Computed values

Al8ZrBa [C2/m] by r²SCAN => formation energy -0.16 eV/atom
HfSiO4 [F-43m] by SevenNet-l3i5+D3(BJ) (machine-learned potential) => formation energy -3.03 eV/atom [measured: HfSiO4 (hafnon (zircon structure), I41/amd): formation enthalpy = -2050.6 kJ/mol (298 K, drop solution calorimetry)]
HgLa2GeO6 [P4/mmm] by PBEsol => formation energy -1.95 eV/atom
NbAlBa3O7 [I4mm] by SevenNet-l3i5 (machine-learned potential) => formation energy -2.79 eV/atom
Ti3Sr2BaO9 [Cmmm] by MACE-MPA-0 (machine-learned potential) => formation energy -3.27 eV/atom
InLi2Sb [P4/mmm] by SCAN => formation energy -0.42 eV/atom
Ga4P2AsSb [R3m] by PBEsol+D3(BJ) => formation energy -0.21 eV/atom
Zn4InGaO7 [P63/mmc] by PBE => formation energy -1.54 eV/atom
Pb2TiSnO6 [Pmm2] by LDA (remark: doubtful: it includes the strain energy of another functional's geometry) => formation energy -2.05 eV/atom
RbLiCu2Te2 [P-3m1] by PET-OMAD-S (machine-learned potential) => formation energy -0.54 eV/atom
MnP-type PdSi [Pnma] by r²SCAN (remark: doubtful: it includes the strain energy of another functional's geometry) => formation energy -0.51 eV/atom [measured: formation enthalpy = -57.7 kJ/mol (298 K)]
VTa5N6 [P-62m] by SevenNet-l3i5 (machine-learned potential) => formation energy -1.19 eV/atom
TiS2 [P-3m1] by PBE+D3(BJ) => formation energy -1.41 eV/atom [measured: formation enthalpy = -407.1 kJ/mol (A (low-temperature solid), 298 K)]
AlCo2Ti [P4/mmm] by PBE (remark: doubtful: it includes the strain energy of another functional's geometry) => formation energy -0.49 eV/atom [measured: AlCo2Ti (Fm-3m): formation enthalpy = -220 kJ/mol (powder, 298 K, high-temperature direct synthesis calorimetry)]
Pt2VSe4Te2 [C2/m] by rSCAN (remark: doubtful: it includes the strain energy of another functional's geometry) => formation energy -0.44 eV/atom
MoTiSe3Te [P21/m] by rev-vdW-DF2 => formation energy -0.80 eV/atom